trigonal Cr1 Mn1 Se2 in No. 164, under 5 GPa / r²SCAN (remark: not the ground state) / theoretical band gap: 0.00 eV
Br1 Li1, 2D slab, both in-plane lattice constants changed by +0.8% / PBE+D4 / ionization energy: 7.28 eV
trigonal Mg1 Ni2 O3 in No. 164 / PET-OMat-S (machine-learned potential) / volume: 9.5 Å³ per atom
triclinic Fe1 Lu1 Mo2 O8 in No. 1 / r²SCAN / magnetic moment: 0.37 μB per atom
trigonal As1 Ga3 N2 in No. 156, ε_biax = +1% in the (0001) plane / PBEsol / density of states within about 0.2 eV of the Fermi level: 0.124 states/eV per atom / energy relative to the unstrained cell: 1.638 meV/atom / mean in-plane stress, positive in tension: 2.266 GPa
BP in P-6m2, -1% biaxial strain in the (0001) plane / LDA (remark: without LO-TO splitting) / highest zone-center phonon: 1030 cm⁻¹; vs observed: unstrained BP (zinc blende, F-43m): highest zone-centre phonon 794 cm⁻¹ (300 K, Raman scattering)
BaSrMn2O6 in Fm-3m / PBEsol (remark: not the ground state; doubtful) / density of states within about 0.2 eV of the Fermi level: 0.295 states/eV per atom / spin polarisation near the Fermi level: 99.27 %
marcasite-type FeSe2 in Pnnm, +2% biaxial strain in the (010) plane, other dimensions held / LDA+U (remark: without LO-TO splitting) / highest zone-center phonon: 330 cm⁻¹
monoclinic Ca1 Ga4 O7 in No. 15, ε_biax = -1% in the (001) plane / GFN1-xTB (tight binding) / volume: 13.1 Å³ per atom; vs observed: unstrained Ca1 Ga4 O7 (C2/c): volume 13.36 Å³/atom (diffraction)
rock-salt ScN / MACE-MPA-0+D3(BJ) (machine-learned potential) / volume: 11.2 Å³ per atom; vs observed: volume 10.94 Å³/atom (diffraction)
InAl2PAs2 in Imm2, +2.4% biaxial strain in the (010) plane, other dimensions held / PBE / lowest optical phonon at the zone centre (negative if imaginary): 76.73 cm⁻¹
cubic Cd1 Pd1 in No. 221 / SevenNet-l3i5 (machine-learned potential) / elastic constant C11: 96.78 GPa / elastic constant C12: 111.1 GPa / elastic constant C44: 36.03 GPa
rock-salt InTe, ε_biax = -1.2% in the (001) plane / PET-OMat-S (machine-learned potential) / energy relative to the unstrained cell: 2.329 meV/atom / mean in-plane stress, positive in tension: -1.024 GPa
B11 TiCu, under 6 GPa / LDA / volume: 13.0 Å³ per atom; vs observed: TiCu (P4/nmm) at ambient pressure: volume 14.22 Å³/atom (diffraction)
V5Pd9P7 in Amm2 / PBE / magnetic moment: 0.21 μB per atom
orthorhombic O4 Si1 Ti1 in No. 65, ε_biax = +1.6% in the (010) plane / PBE / longest distance from O to its first shell of neighbours: 2.018 Å / strain normal to the (010) plane: -0.274 %
hcp Sc in P63/mmc / r²SCAN / density of states within about 0.2 eV of the Fermi level: 1.926 states/eV per atom / mean Fermi velocity: 2.373 10⁵ m/s
tetragonal Ba2 O6 Ti1 Zr1 in No. 123, under 2 GPa / PBEsol / lattice constant a: 4.084 Å / lattice constant c: 8.099 Å / density: 6.266 g/cm³ / mean distance to the nearest neighbour: 2.164 Å / shortest distance from Ba to its first shell of neighbours: 2.818 Å / longest distance from Ba to its first shell of neighbours: 2.935 Å
monoclinic Au2 Co1 In1 P7 in No. 11 / PBE / lattice constant a: 6.314 Å / lattice constant b: 10.73 Å / lattice constant c: 6.345 Å / β of the conventional cell: 108.5 °
Cd2HgS3 in P3m1 / r²SCAN / shear modulus (Hill average): 16.32 GPa / Young's modulus (Hill average): 44.87 GPa / elastic constant C11: 87.80 GPa / elastic constant C12: 48.88 GPa / elastic constant C13: 43.01 GPa
MgAg2SiTe4 in I-4 / PBEsol / electron effective mass: 0.10 electron masses
orthorhombic B1 Fe1 Ni1 in No. 38, under uniaxial strain of +0.5% in the [001] direction / PBE / density of states within about 0.4 eV of the Fermi level: 0.819 states/eV per atom / spin polarisation near the Fermi level: -31.24 % / largest spin moment on one atom: 1.900 μB / energy relative to the unstrained cell: 0.242 meV/atom / uniaxial stress, positive in tension: 1.559 GPa
trigonal Mo1 S3 Se1 Ti1 in No. 156 / PBE+D3(BJ) / volume: 18.4 Å³ per atom
ilmenite-type KSbO3 / PET-OMAD-S (machine-learned potential) / elastic constant C44: 22.10 GPa / Poisson's ratio (Hill average): 0.295 / longitudinal speed of sound in a polycrystal: 4.971 km/s / transverse speed of sound in a polycrystal: 2.681 km/s / elastic Debye temperature: 357.6 K
hexagonal As1 Cr2 P1 in No. 187 / PBE / lattice constant a: 3.520 Å / lattice constant c: 5.563 Å / density: 5.837 g/cm³ / mean distance to the nearest neighbour: 2.444 Å
Al4 S1 Se2 Te1, 2D slab, both in-plane lattice constants changed by +3% / LDA / theoretical band gap: 1.56 eV
W2Mo2S7Se in P3m1 / MACE-MPA-0+D3(BJ) (machine-learned potential) / formation energy: -0.93 eV per atom
orthorhombic C1 N2 V2 W1 in No. 38, ε_biax = +4.5% in the (001) plane / PET-OMat-S (machine-learned potential) / volume: 10.0 Å³ per atom
hexagonal Co1 Cu1 in No. 187 / MACE-MPA-0 (machine-learned potential) / volume: 11.4 Å³ per atom
Fe9Pt2Pd in P4/mmm / PW91 / density of states within about 0.4 eV of the Fermi level: 1.101 states/eV per atom / spin polarisation near the Fermi level: -54.79 % / largest spin moment on one atom: 2.699 μB
rhombohedral O6 V3 Y1 in No. 146 / PET-OMat-S (machine-learned potential) / volume: 11.5 Å³ per atom
orthorhombic Hf1 O6 Pb1 Sr1 Ti1 in No. 25 / LDA+U / theoretical smallest direct gap: 3.122 eV